HSE06 run on cubic CsKNaYCl6 (F-43m) finished: computed bandgap = 6.36 eV
HSE06+D3 run on orthorhombic thiourea (P2_12_12), under 0.5 GPa pressure finished: computed bandgap = 4.28 eV
HSE06 run on rhombohedral LaMnP2 (R-3m), fixed LaTiP2 cell finished: computed bandgap = 0.00 eV
PBEsol run on tetragonal Ba2PdHg3Ga4 (P-4m2) finished: computed bandgap = 0.00 eV
HSE06 run on trigonal BeZn5S5Se (P3m1) finished: computed bandgap = 3.00 eV
HSE06 run on Sr4Ti3O10 (I4/mmm), +3% shear strain between [110] and [001] finished: computed bandgap = 3.31 eV; vs observed: Sr4Ti3O10 (I4/mmm): band gap 3.39 eV (film, 49.3 nm, in the basal plane, ellipsometry and reflectivity)
PBEsol run on rhombohedral Sc4PdPt3 (R-3m) finished: computed bandgap = 0.00 eV
HSE06 run on rhombohedral MgSnBr6 (R-3) finished: computed bandgap = 2.30 eV
r2SCAN run on tetragonal dizirconium silicide (I4/mcm), -0.75% uniaxial deformation along [001] finished: computed bandgap = 0.00 eV; vs observed: unstrained Zr2Si (tetragonal, I4/mcm): band gap 0 eV (metallic, no gap)
BEEF-vdW run on tetragonal LaMn2In2B (P4/mmm), fixed LaRu2In2B cell finished: computed bandgap = 0.00 eV
r2SCAN run on B19 TiPt (Pmma), (100)-plane biaxial strain: -2% finished: computed bandgap = 0.00 eV
HSE06 run on monoclinic Mg2CdHg3O6 (C2/m) finished: computed bandgap = 2.92 eV
PBEsol run on tetragonal Ta5VCr2 (I4/mmm) finished: computed bandgap = 0.00 eV
MS-PBEl run on orthorhombic Ni5Si (Pmmn), spin polarization neglected finished: computed bandgap = 0.00 eV
r2SCANh run on hexagonal Sc5C3N (P6_3mc) finished: computed bandgap = 0.70 eV
HSE06 run on hexagonal neptunium trichloride (P6_3/m), +0.5% uniaxial deformation along [0001] finished: computed bandgap = 3.11 eV
HSE06 run on CrNi5Cu2 (I4/mmm) (remark: doubtful: it relaxed to a cell whose proportions differ from the given one's by over 8%) finished: computed bandgap = 0.00 eV
HSE06 run on cubic RuPtPdCu (F-43m) finished: computed bandgap = 0.00 eV
PBE0 run on rhombohedral Ca4N2ClI (R-3m) finished: computed bandgap = 4.12 eV
HSE06 run on orthorhombic Zn5Ir6Al (Immm) finished: computed bandgap = 0.00 eV
LC-ωPBE run on monoclinic SrCd2H6 (C2/m) finished: computed bandgap = 7.24 eV
PBEsol run on Rb3NiO2 (P42/mnm), spins alternating (001) planes finished: computed bandgap = 0.00 eV
LDA run on orthorhombic Al4NAs3 (Amm2) finished: computed bandgap = 0.00 eV
HSE06 run on monoclinic Cu2ZnSnSe2Te2 (C2), +1.5% uniaxial deformation along [001] finished: computed bandgap = 0.56 eV
HSE12 run on trigonal NbW3Se7Te (P3m1), +3% [1-100] uniaxial strain, lateral dimensions fixed finished: computed bandgap = 0.00 eV
AM05 run on cubic CaMgYTaO6 (F-43m) finished: computed bandgap = 3.17 eV
PBEsol+DMFT run on rhombohedral MnCo (R-3m) (remark: not the ground state) finished: computed bandgap = 0.00 eV
HSE06 run on monoclinic MnGeF4 (C2/c) finished: computed bandgap = 4.35 eV
HSE06 run on B8 aluminum arsenide, (0001)-plane biaxial strain: -2% finished: computed bandgap = 0.00 eV; vs observed: unstrained AlAs (zincblende, F-43m): band gap 2.15 eV (298 K)
GW (G0W0@HSE06) run on cubic Y4C3 (I-43d), under 3 GPa pressure finished: computed bandgap = 0.95 eV
PBEsol+DMFT run on orthorhombic CaV2O5 (Pmmn) (remark: not the ground state) finished: computed bandgap = 0.77 eV
M06 run on monoclinic Na2BaSrB2O6 (Cm) finished: computed bandgap = 6.18 eV